First-principles data

Within DFT (PBEsol), LaRh2Si2 (space group I4/mmm) is found to have a density ρ of 7.773 g/cm^3, an average nearest-neighbor distance of 2.555 Å, a cell length a of 4.093 Å, a cell parameter along the c axis of 10.22 Å and an average distance from the Rh site to its 4 nearest neighbors of 2.400 Å.
Within DFT (PBEsol), Ca3PCl3 (space group Pm-3m) (-3% biaxial strain in the (001) plane) is found to have a density ρ of 2.533 g/cm^3, an average nearest-neighbor distance of 2.728 Å, a minimum first-shell distance around P of 2.728 Å, a longest P bond length in the first coordination shell of 2.835 Å and a lattice strain perpendicular to the (001) planes of 0.803 %.
When AgNO3 (R-3c) is measured, a = 5.203, c = 17.045 Å (calcite type (NaNO3 structure), hexagonal cell, 437 K). When AgNO3 (orthorhombic, Pbca) is measured, the density is 4.35 g/cm³. AgNO3 (space group R-3c) was studied in DFT (PBEsol), where its density ρ equals 4.439 g/cm^3, its average nearest-neighbor distance equals 1.496 Å, its cell length a equals 5.091 Å, its cell parameter along the c axis equals 16.98 Å and its average distance from the Ag site to its 6 nearest neighbors equals 2.407 Å.
Within DFT (PBEsol), SnHfO4 (space group Cmmm, #65) is found to have a density ρ of 8.118 g/cm^3, an average nearest-neighbor distance of 2.073 Å, a cell length a of 6.772 Å, a length of lattice vector b of 6.824 Å, a cell parameter along the c axis of 3.197 Å and an average distance from the Hf site to its 6 nearest neighbors of 2.072 Å.
LaIn3 (space group Pm-3m, #221) (uniaxial [110] strain of +1.5%) was studied in DFT (PBEsol), where its density ρ equals 7.645 g/cm^3, its average nearest-neighbor distance equals 3.318 Å, its minimum first-shell distance around In equals 3.318 Å, its longest In bond length in the first coordination shell equals 3.377 Å and its avg. transverse strain εT equals -0.363 %.
HfAlB4 (space group Pmmm, #47) was studied in DFT (PBEsol), where its density ρ equals 7.564 g/cm^3, its average nearest-neighbor distance equals 1.973 Å, its Hf–neighbour distance averaged over the 12 closest atoms equals 2.451 Å and its Al–neighbour distance averaged over the 12 closest atoms equals 2.428 Å.
As measured, RuSb2 (Pnnm) has a density of 9.063 g/cm³ (loellingite, 298 K) and a = 5.951, b = 6.674, c = 3.179 Å (diffraction, on the paper's own axes). Within DFT (PBEsol), marcasite-type RuSb2 is found to have a density ρ of 9.082 g/cm^3, an average nearest-neighbor distance of 2.615 Å, a cell length a of 5.954 Å, a length of lattice vector b of 6.663 Å, a cell parameter along the c axis of 3.176 Å and an average distance from the Sb site to its 4 nearest neighbors of 2.700 Å.
ScAlN2 (space group C2/m, #12) was studied in DFT (PBEsol), where its density ρ equals 3.623 g/cm^3, its average nearest-neighbor distance equals 1.973 Å, its cell length a equals 10.49 Å, its length of lattice vector b equals 3.466 Å, its cell parameter along the c axis equals 6.167 Å and its β angle of the conventional unit cell equals 125.2 deg.